| Compound | Symmetry | Case | Functional | Remark | ion-clamped dielectric constant | measured |
|---|---|---|---|---|---|---|
| gadolinium orthoferrite perovskite | - | - | HSEsol | - | 5.19 | - |
| spinel cadmium chromite | #227 | on the r2SCAN+U structure | r2SCAN+U with independent particles and r2SCAN+U's gap | - | 5.00 | electronic permittivity 4.6 (cubic spinel, single crystal, infrared reflectivity fit) |
| BiTeI (bismuth telluroiodide) | #156 | - | B3LYP | it relaxed far from the starting structure | 5.67 | electronic permittivity 19 (in the basal plane) |
| double perovskite Ca$_2$AlNbO$_6$ | - | - | HSE06+D3 | - | 4.00 | - |